Simulation summary

PtSiCSn (R3m), at 16 GPa; DFT-LDA; atomic volume 13.6 Å³/atom
InAl2BN4 (Pm); SevenNet-0 (machine-learned potential); atomic volume 10.7 Å³/atom
ilmenite-type sodium metaniobate; GGA-PBEsol; atomic volume 12.8 Å³/atom [observed: volume = 12.83 Å³/atom (diffraction)]
cubic vanadium(III) nitride; rSCAN; atomic volume 8.6 Å³/atom [observed: volume = 8.79 Å³/atom (diffraction)]
Pb6C5Ge (Pmm2); GGA-PBEsol; atomic volume 20.1 Å³/atom
Bi2RuFeO6 (R3), uniaxially strained by +0.8% along [0001]; GGA-PBEsol (remark: doubtful); atomic volume 12.2 Å³/atom
dimolybdenum nitride (I4_1/amd), -2.4% (001) biaxial strain; GGA-PBEsol; atomic volume 11.5 Å³/atom [observed: unstrained Mo2N (I41/amd): volume = 11.76 Å³/atom (diffraction)]
Cd2ZnS3 (I-4m2); GGA-PBE; atomic volume 24.0 Å³/atom